DFT results

compound	symmetry	system	expt.	theory	remark	average volume per atom [A^3/atom]
Y-Pt-In compound Y2Pt2In	Immm	-	-	r2SCAN+D3(BJ)	-	21.6
K2HgSnSe4	I-42m	-	volume = 28.27 Å³/atom (diffraction)	PBEsol	-	27.9
Ag-Al compound Ag3Al5	Amm2	-	-	HISS	-	16.6
Cr-Cu compound CrCu4	C2/m	-	-	vdW-DF3-opt1	-	11.3
YLaSi2	Pmc21	-	-	r2SCAN+SOC	-	23.9
Mn-Rh compound MnRh4	I4/m	-	-	r²SCAN	not the ground state	13.8
Nb3TaCN3	P4mm	-	-	vdW-DF3-opt2	-	10.8
wakefieldite (VYO4)	-	-	volume = 13.28 Å³/atom (diffraction)	r2SCAN+D3(BJ)	-	13.2
zinc-blende CdTe	F-43m	-	volume = 34.01 Å³/atom (diffraction)	PET-OMAD-S (machine-learned potential)	-	34.3
Mo2TaW2N5	P3m1	-	-	MACE-MPA-0 (machine-learned potential)	-	10.1
ZrSe5	Cmcm	-	-	optB88-vdW	-	27.1
Mg2Si2Bi3Sb	C2	-	-	SevenNet-l3i5 (machine-learned potential)	-	33.8
zinc oxide ZnO	P3m1	biaxial ε∥ = -1.2%, (0001) plane	unstrained ZnO (P63mc): volume = 11.90 Å³/atom (293 K, diffraction)	Tersoff (force field)	-	11.6
Mg-La-Ag compound Mg3La2Ag	Pmm2	-	-	r²SCAN	-	27.1
Ga2In2S5Se	C2	under uniaxial strain of -4.5% in the [100] direction	-	MACE-MPA-0 (machine-learned potential)	-	21.1
O	Cmcm	-	-	HSE06+D3	-	12.4
Ga4N3As	Pmm2	-	-	MS0	-	13.7
cadmium beryllium selenide Cd3BeSe4	R3m	-	-	r2SCAN+rVV10	-	25.5
ordered HgSe0.75Te0.25	Cm	-	-	Stillinger-Weber (force field)	-	29.5
Mg2SiO4	P-3m1	-	Mg2SiO4 (Pnma): volume = 10.36 Å³/atom (295 K, diffraction)	PET-OMAD-S (machine-learned potential)	-	10.5
VGeO4	I-4	under uniaxial strain of -2% in the [001] direction	-	HSE06	-	18.3
Sn2Ca4Te7Se	Pm	-	-	LDA	-	30.0
Ti-Ag-Al compound TiAgAl6	P4/mmm	-	-	HSE06	-	16.2
Ni-Au compound NiAu3	P4/mmm	-	-	HSE06	-	15.7